Simulation summary

Within PBE, the (11-20) face of InGaAlAs$_{3}$ [P3m1] (film thickness 4.1 Å) is found to have an electron affinity of 3.42 eV.
Within PBE, a two-dimensional structure of ScNbN$_{2}$Br$_{2}$ (remark: doubtful) is found to have an electron affinity of 6.04 eV.
Within PBEsol, the (010) face of Li$_{2}$SbNbO$_{6}$ [Amm2] (film thickness 13.3 Å) is found to have an electron affinity of 6.00 eV.
Within PBE, the (010) face of diniobium pentoxide [Pmmn] (film thickness 12.9 Å) is found to have an electron affinity of 4.52 eV. Experiment gives Nb2O5 (phase not stated) an electron affinity of 4.25 eV (from conduction band minimum versus vacuum).
Within PBE+D3(BJ), a two-dimensional structure of monoclinic indium(II) selenide [C2/m] (2L) is found to have an electron affinity of 3.99 eV. In the lab, InSe (layered, R3m) shows an electron affinity of 4.45 eV (few layers).
The (010) surface of InAlO3 [Cc] (6.1 Å film) was studied in PBE+D3, where its electron affinity equals 4.35 eV.
Within PBEsol, the (11-20) face of Zn$_{2}$STe [P3m1] (film thickness 6.1 Å) is found to have an electron affinity of 3.54 eV.
The (11-20) face of Al$_{2}$PAs [R3m] (film thickness 5.9 Å) was studied in r2SCAN, where its electron affinity equals 5.12 eV.